PBE+U predicts that K2Co2B2O7 (P-31c) has an E_form of -2.1 eV/atom.

DFT (PBE) predicts that TiNbSi4 (F222) has an E_form of -0.6 eV/atom.

SevenNet-0+D3(BJ) (machine-learned potential) gives sinoite (disilicon dinitride oxide) an E_form of -1.8 eV/atom. Measurements on it find a formation enthalpy of -888 kJ/mol (powder, 298.15 K, Knudsen-cell mass spectrometry).

DFT (PBEsol) predicts that Cu6PbGa (Pmm2) has an E_form of 0.1 eV/atom.

DFT (PBEsol) gives LuTaO4 (Cmmm) an E_form of -3.2 eV/atom.

rev-vdW-DF2 predicts that SnBiSbSe4 (R3m) has an E_form of -0.4 eV/atom.

PET-MAD-S 1.6+D3(BJ) (machine-learned potential) predicts that ZrSnS4 (P2/m) has an E_form of -1.2 eV/atom.

PET-OMat-S (machine-learned potential) gives Hg3Se2Te (P3m1) an E_form of -0.2 eV/atom.

DFT (PBEsol) predicts that MnCrF4 (Cmmm) has an E_form of -2.2 eV/atom.

DFT (r2SCAN) gives Cd3Be3S5Se (P3m1) (remark: doubtful: it includes the strain energy of another functional's geometry) an E_form of -0.8 eV/atom.

RPBE predicts that CoAl2 (Fddd) has an E_form of -0.4 eV/atom.

DFT (PBE) predicts that In10GaGe (C2) has an E_form of 0.1 eV/atom.

DFT (PBE) predicts that La4CoIn (F-43m) has an E_form of -0.3 eV/atom.

DFT (PBEsol) predicts that PNbAs2I2 (Imm2) has an E_form of -0.1 eV/atom.

DFT (PBEsol) predicts that SnPb3Ge4 (Pmm2) has an E_form of 0.2 eV/atom.

DFT (PBEsol) predicts that ordered Sn0.3Si0.7 (R3m) has an E_form of 0.1 eV/atom.

DFT (PBE) gives CsYCr2O6 (P4/mmm) an E_form of -2.1 eV/atom.

rev-vdW-DF2 predicts that MgPbO2 (P4mm) has an E_form of -1.8 eV/atom.

r2SCAN+D3(BJ) predicts that LaMg2 (P63/mmc) (remark: doubtful: it includes the strain energy of another functional's geometry) has an E_form of -0.1 eV/atom.

SevenNet-l3i5 (machine-learned potential) gives Sn2TiNbO6 (P4/mmm) an E_form of -2.0 eV/atom.

PBE+D3(BJ) predicts that Sr3Fe2O5Cl2 (I4/mmm) has an E_form of -2.2 eV/atom.

rVV10 gives 1T-VSe2 (P-3m1) an E_form of -0.6 eV/atom.

DFT (r2SCAN) gives GeTaCSn (P3m1) (remark: doubtful: it includes the strain energy of another functional's geometry) an E_form of 0.4 eV/atom.

DFT (LDA) predicts that ordered HgSe0.75Te0.25 (Pmm2) has an E_form of -0.2 eV/atom.